Simulation summary

crystal	space group	case	functional	remark	result	expt.
rhombohedral ordered MnSe0.5Te0.5	R3m	non-spin-polarized	LAK	doubtful: it includes the strain energy of another functional's geometry	energy relative to the FM-initialized state 3146 meV per Mn atom	-
monoclinic ordered Hf0.5Zr0.5S2	P2/m	-	PBE+D3(BJ)	-	minimum optical phonon frequency ω_min at the Γ point (imaginary modes negative) 64.61 cm-1	-
tetragonal PbTi2SnO6	P4/mmm	at 1.5 GPa	DFT (PBE)	-	hole conductivity effective mass (directional harmonic mean) 0.413 m0	-
GaSb	-	sheet, on the lattice of AlSb	PET-MAD-S 1.6 (machine-learned potential)	without LO-TO splitting	highest phonon wavenumber at q = 0 (without LO–TO splitting) 199 cm-1	-
tetragonal InPS4	I-4	(001)-plane biaxial strain: +2%	DFT (LDA)	-	average volume per atom 22.8 A^3/atom	unstrained InPS4 (I-4): volume 23.87 Å³/atom (diffraction)
tetragonal LaOBiS2	P4/nmm	under uniaxial strain of +1.5% in the [110] direction	PBE+rVV10L	-	calculated E_gap 0.82 eV	unstrained LaOBiS2 (layered BiS2-type, P4/nmm): band gap 1.1 eV (ceramic, 300 K, ultraviolet photoemission)
monoclinic ordered Ga0.5Al0.5N	Pm	-	HSE06@PBE	-	calculated E_gap 4.45 eV	-
monoclinic ordered Ta0.5Nb1.5AsBi	Cm	-	PET-OMAD-S (machine-learned potential)	-	average volume per atom 19.8 A^3/atom	-
monoclinic AgAl7	C2/m	at 3 GPa	DFT (PBEsol)	-	cell parameter a 9.763 Å; b lattice parameter 5.637 Å; unit cell dimension c 4.843 Å; density ρ 3.913 g/cm3; mean nearest-neighbor separation 2.794 Å; mean bond length between the Ag site and its 12 nearest neighbours 2.814 Å	-
Li2HgI4	I-4	-	revPBE+D3(BJ)	-	CBM effective mass 0.42 m0	-
rhombohedral ordered MnS0.5Te0.5	R-3m	under uniaxial strain of +2.4% in the [0001] direction, other dimensions fixed	DFT (PBEsol)	doubtful	density of states N(E) averaged over approximately E_F ± 0.2 eV 0.264 states/eV per atom	-
ordered ZrS0.25Se1.75	-	sheet	HSE06@PBE	-	calculated E_gap 1.41 eV	-
rhombohedral potassium niobium oxide	-	under uniaxial strain of +2% in the [0001] direction	DFT (PBE)	-	low-frequency dielectric constant 23.0	unstrained KNbO3 (Amm2): static permittivity 700 (293 K, approximate value)
orthorhombic Pb2SbNbO6	Amm2	-	DFT (PBEsol)	-	CBM effective mass 0.59 m0	-
orthorhombic Pb2SbVO6	Pmm2	-	LAK	-	magnetic moment 0.10 μB per atom	-
orthorhombic Co3Pd	Imm2	-	DFT (LDA)	-	magnetic moment 1.35 μB per atom	-
tetragonal MnAlSn	P4/nmm	-	SevenNet-l3i5 (machine-learned potential)	-	heat of formation -0.14 eV atom⁻¹	-
tetragonal CaTiB4C4	P4/m	-	vdW-DF	-	density of states N(E) averaged over approximately E_F ± 0.2 eV 0.137 states/eV per atom	-
WMoSi4	Cmme	-	PET-OMAD-S (machine-learned potential)	-	average volume per atom 13.3 A^3/atom	-
tetragonal Sr2MnFeO6	P4/mmm	-	DFT (PBEsol)	-	aggregate shear-wave velocity V_S 4.289 km/s; Debye temperature Θ_D from the average sound velocity 637.9 K	-
monoclinic ordered PtNiSi0.5Ge1.5	Pm	under uniaxial strain of +1% in the [001] direction	MACE-MPA-0 (machine-learned potential)	-	average volume per atom 15.0 A^3/atom	-
vanadium(IV) selenide	-	sheet, biaxial strain ε_∥ = +2.4%	DFT (r2SCAN)	not the ground state	spin polarization ratio near the Fermi energy 83.01 %; largest local magnetic moment (spin contribution) 1.297 Bohr magnetons; ΔE vs. the undeformed cell 10.83 meV atom⁻¹; mean in-plane 2D stress (positive = tensile) 1.970 N/m	-
MgHgIn4S8	F-43m	+1.5% biaxial strain in the (110) plane	DFT (r2SCAN)	-	hole conductivity effective mass (directional harmonic mean) 1.069 m0; ΔE vs. the undeformed cell 4.054 meV atom⁻¹; average in-plane stress (σ_xx + σ_yy)/2 (tensile > 0) 1.840 GPa	-
half-Heusler zirconium nickel stannide	-	(001)-plane biaxial strain: +1%	PET-MAD-S 1.6 (machine-learned potential)	without LO-TO splitting	highest phonon wavenumber at q = 0 (without LO–TO splitting) 216 cm-1	-
tetragonal ordered W0.5Mo0.5O3	P4cc	(100)-plane biaxial strain: -1%	PBE0@PBE	-	calculated E_gap 3.08 eV	-
tetragonal Sb2OSe2	P4/nmm	under uniaxial strain of -1% in the [100] direction	PBE+D4	-	ΔE vs. the undeformed cell 0.638 meV atom⁻¹; stress along the uniaxial loading direction (positive for tension) -0.897 GPa	-
tetragonal MgLaLuO4	I4mm	-	DFT (r2SCAN)	-	CBM effective mass 0.55 m0	-
rhombohedral AgCu2Al	R3m	at 4.5 GPa	DFT (PBEsol)	-	calculated E_gap 0.00 eV	-
monoclinic ordered LaTa0.5Nb0.5O4	P2	-	MACE-MPA-0+D3(BJ) (machine-learned potential)	-	Voigt–Reuss–Hill shear modulus 57.79 GPa; VRH Young's modulus 152.3 GPa; Poisson's ratio (Hill) 0.317; polycrystalline longitudinal sound velocity 5.631 km/s; aggregate shear-wave velocity V_S 2.913 km/s; Debye temperature Θ_D from the average sound velocity 404.7 K	-
wurtzite gallium(III) nitride	P63mc	-	r²SCAN0	-	calculated E_gap 4.22 eV	band gap 3.42 eV (wurtzite)
tetragonal ordered Sn0.1Si0.4Ge0.5	I-4	-	DFT (LDA)	-	minimum optical phonon frequency ω_min at the Γ point (imaginary modes negative) 100.7 cm-1	-
orthorhombic Pb2ZrSnO6	Amm2	ε_biax = -2.25% in the (100) plane, all other strains zero	DFT (PBEsol)	-	CBM effective mass 0.30 m0	-